DFT results

| crystal | symmetry | system | functional | atomic volume [A^3/atom] | experimental value |
|---|---|---|---|---|---|
| cubic ordered YSe0.25S0.75 | Pm-3m, cubic | - | GGA-PBEsol | 21.0 | - |
| half-Heusler HfNiSi | - | at 8 GPa | GGA-PBEsol | 14.9 | - |
| trigonal Al2BAs3 | P3m1, trigonal | - | DFT-LDA | 19.3 | - |
| rock-salt CaS | Fm-3m, cubic | - | GGA-PBE | 23.3 | volume 23.03 Å³/atom (diffraction) |
| trigonal AlBP2 | P3m1, trigonal | - | PET-OMat-S (machine-learned potential) | 16.1 | - |
| cubic C | Fd-3m, cubic | at 5 GPa | DFT-LDA | 5.5 | C (Fd-3m) at ambient pressure: volume 5.67 Å³/atom (diffraction) |
| trigonal CaBe2P2 | P-3m1, trigonal | - | WC | 15.7 | - |
| tetragonal TiVB2 | P4/mmm, tetragonal | - | GGA-PBEsol | 10.4 | - |